Calculated properties

formula & space group & system & experiment & method & volume [Å³/atom] \\
\hline
Ga$_{2}$SrGeN$_{4}$ & No. 4 & - & - & r2SCAN meta-GGA & 13 \\
CoTa2O7 & P21/m & - & - & r2SCAN+U+rVV10 & 11 \\
NaCl-type ThC & - & - & - & r2SCAN meta-GGA & 19 \\
As$_{2}$O$_{5}$ & No. 52 & - & As2O5 (P212121): volume = 12.07 Å³/atom (diffraction) & r2SCAN meta-GGA & 14 \\
Ga2O3 & C2/c & - & Ga2O3 (C2/m): volume = 10.44 Å³/atom (273 K, diffraction) & r2SCAN+U & 10 \\
ScGaSiO5 & C2/m & no spin & - & r2SCAN meta-GGA & 13 \\
calcium copper oxide (CaCu$_{3}$O$_{4}$) & No. 123 & - & - & r2SCAN+U+rVV10 & 12 \\
scandium titanium iridium oxide (Sc$_{2}$Ti$_{3}$IrO$_{12}$) & No. 149 & - & - & r2SCAN+U & 11 \\
Si$_{2}$O$_{3}$I$_{2}$ & No. 5 & - & - & r2SCAN+rVV10 & 26 \\
Y2Pt2Te5 & C2/m & - & - & r2SCAN+rVV10 & 29 \\
CoRu$_{4}$Rh$_{3}$ intermetallic & No. 187 & - & - & r2SCAN meta-GGA & 13 \\
CaHg2O3 & Cmcm & - & - & r2SCAN meta-GGA & 17 \\
TiAlNS$_{2}$ & No. 156 & - & - & r2SCAN+rVV10 & 16 \\
copper hafnium oxide (CuHfO$_{3}$) & No. 4 & - & - & r2SCAN meta-GGA & 11 \\
NiTeO$_{4}$ & No. 109 & - & - & r2SCAN+U & 11 \\
copper zirconium oxide (Cu$_{2}$Zr$_{2}$O$_{5}$) & No. 2 & - & - & r2SCAN meta-GGA & 11 \\